Simulation summary

HSE06 gives CaBe5P4 in P2/m a calculated minimum direct band gap of 1.19 eV.

In experiments on SiO2 (P42/mnm), the optical gap is 8.75 eV (single crystal, 290 K, optical absorption threshold). HSE06 gives alpha-PbO2-type silicon(IV) oxide a calculated minimum direct band gap of 7.86 eV.

r²SCAN gives Cu₂Ge₂O₅ in #65 a calculated minimum direct band gap of 1.26 eV.

When Ta4Na2O11 (R-3c) is measured, the smallest direct gap is 4.5 eV (powder, UV-vis diffuse reflectance), the band gap is 4.1 eV (powder, UV-vis diffuse reflectance) and the density is 7.706 g/cm³ (natrotantite, calculated from X-ray cell). r²SCANh gives natrotantite (Ta₄Na₂O₁₁) a calculated minimum direct band gap of 4.99 eV, a calculated band gap with SOC of 4.72 eV, a crystallographic density Dx of 7.74 g/cc and an E_hull (compound itself excluded from the hull) of -13 meV atom⁻¹.

r²SCAN+U+rVV10 gives Fe₂Bi₂O₅ in #9 a calculated minimum direct band gap of 1.47 eV.

HSE06 predicts that monazite-type CaSeO4 in P21/c has a calculated minimum direct band gap of 5.85 eV and a calculated band gap with SOC of 5.85 eV.

r²SCAN+rVV10 predicts that PO₂ in #64 has a calculated minimum direct band gap of 4.75 eV.

HSE06 gives Wadsley–Roth VNb₉O₂₅ a calculated minimum direct band gap of 3.73 eV.